First-principles data

Calculations on L21 CuRh₂Sn with r2SCAN+rVV10 yield a volume of 14.4 Å³/atom. Experimentally, it has a volume of 14.51 Å³/atom (diffraction).

With LAK, we obtain for hexagonal Br₃La (P6₃/m, hexagonal) a volume of 32.8 Å³/atom. Experiment gives it a volume of 30.98 Å³/atom (diffraction).

With HSE06+D3, we obtain for C₂GeTi₃ (P6₃/mmc, hexagonal) a volume of 11.6 Å³/atom.

Calculations on CdCs₂Ge₃S₈ (P2₁2₁2₁, orthorhombic) with LAK yield a volume of 30.0 Å³/atom. When it is measured, the volume is 28.32 Å³/atom (293 K, diffraction).

With r²SCAN, we obtain for Rb3Ti3O(PO4)3(P2O7) (Pca21) a volume of 13.9 Å³/atom.

Calculations on ErBiW2O9 (Pnma) with PBE+D3 yield a volume of 13.7 Å³/atom. Measurements on it find a volume of 13.79 Å³/atom (293 K, diffraction).

With OFR2, we obtain for Pb₂Pd (I4/mcm, tetragonal) a volume of 23.0 Å³/atom. Measurements on it find a volume of 22.95 Å³/atom (diffraction).

Calculations on cotunnite-type H₂Sr (Pnma, orthorhombic) with PBE+D3 yield a volume of 14.3 Å³/atom. As measured, it has a volume of 14.93 Å³/atom (293 K, diffraction).

Calculations on dioptase (CuSiO₃·H₂O) with revPBE yield a volume of 10.6 Å³/atom. In the lab, CuSiO3·H2O (R-3) shows a volume of 9.34 Å³/atom (diffraction).

Calculations on fluorite-type H₂La with LAK yield a volume of 15.8 Å³/atom. Experimentally, H2La (Fm-3m) has a volume of 15.09 Å³/atom (diffraction).

Calculations on GaTi₂ (P6₃/mmc, hexagonal) with optB86b-vdW yield a volume of 15.8 Å³/atom. In the lab, it shows a volume of 16.15 Å³/atom (diffraction).

Calculations on MgNb₂O₆ (Pbcn, orthorhombic) with r2SCANh yield a volume of 11.3 Å³/atom. As measured, it has a volume of 11.31 Å³/atom (diffraction).

With PBE+D3, we obtain for BPt₂ (P6₃/mmc, hexagonal) a volume of 12.6 Å³/atom.

Calculations on AuIn₂ (Fm3̄m, cubic) with r2SCANh yield a volume of 23.4 Å³/atom. When AuIn2 (Fm-3m) is measured, the volume is 22.91 Å³/atom (diffraction).

With AM05, we obtain for C₂LuNi (Amm2, orthorhombic) a volume of 11.2 Å³/atom.

With r²SCAN, we obtain for CuAl2-type NiZr₂ a volume of 18.3 Å³/atom. In experiments on NiZr2 (I4/mcm), the volume is 18.47 Å³/atom (diffraction).

Calculations on karrooite (MgTi2O5) (Cmcm) with rev-vdW-DF2 yield a volume of 11.5 Å³/atom. Experimentally, it has a volume of 11.37 Å³/atom (diffraction).

With r2SCANh, we obtain for xenotime O₄PY (I4₁/amd, tetragonal) a volume of 11.9 Å³/atom. Experimentally, it has a volume of 11.87 Å³/atom (diffraction).

With r2SCANh, we obtain for CsIO₃ (R3m, rhombohedral) a volume of 20.5 Å³/atom. Experiment gives it a volume of 20.37 Å³/atom (296 K, diffraction).

Calculations on Ni3S4 (Fd-3m) with LDA yield a volume of 14.0 Å³/atom. When Ni3S4 (Fd-3m) is measured, the volume is 15.10 Å³/atom (diffraction).

Calculations on perite (BiClO₂Pb) with SCAN yield a volume of 19.5 Å³/atom. In the lab, it shows a volume of 19.49 Å³/atom (diffraction).

With r2SCAN+D4, we obtain for γ-Ni a volume of 10.4 Å³/atom. In the lab, Ni (Fm-3m) shows a volume of 10.94 Å³/atom (diffraction).

With SCAN, we obtain for tetragonal Na₃PS₄ (P4̄2₁c, tetragonal) a volume of 20.9 Å³/atom. When it is measured, the volume is 21.44 Å³/atom (300 K, diffraction).

With PET-MAD (a learned potential that was trained on r2SCAN), at its own relaxed structure and not DFT's, we obtain for CsCl-type BrTl a volume of 32.2 Å³/atom. As measured, it has a volume of 31.52 Å³/atom (diffraction).

With BLYP, we obtain for rock-salt TiN (Fm-3m) a volume of 9.9 Å³/atom. In experiments on it, the volume is 9.51 Å³/atom (diffraction).

Calculations on Cs (Im3̄m, cubic) with B3LYP yield a volume of 124.5 Å³/atom. Experiment gives Cs (Im-3m) a volume of 111.66 Å³/atom (78 K, diffraction).

Calculations on rock-salt RbF (Fm-3m) with rVV10 yield a volume of 22.3 Å³/atom. As measured, it has a volume of 22.43 Å³/atom (diffraction).

Calculations on antifluorite Li₂Se with PET-OMat (a learned potential that was trained on PBE), at its own relaxed structure and not DFT's yield a volume of 18.0 Å³/atom. In the lab, it shows a volume of 18.05 Å³/atom (diffraction).

With BLYP, we obtain for AgSbO3 (Fd-3m) a volume of 14.7 Å³/atom. When it is measured, the volume is 13.44 Å³/atom (298 K, diffraction).

Calculations on EuIr₂Si₂ (I4/mmm, tetragonal) with r2SCAN0 yield a volume of 17.2 Å³/atom. As measured, it has a volume of 16.78 Å³/atom (diffraction).

With r²SCAN, we obtain for spinel Cr₂HgSe₄ a volume of 22.7 Å³/atom.

Calculations on AlB2-type HfB2 (P6/mmm) with r2SCAN, at 300 K with vibrations yield a volume of 10.0 Å³/atom. In experiments on HfB2 (P6/mmm), the volume is 9.90 Å³/atom (diffraction).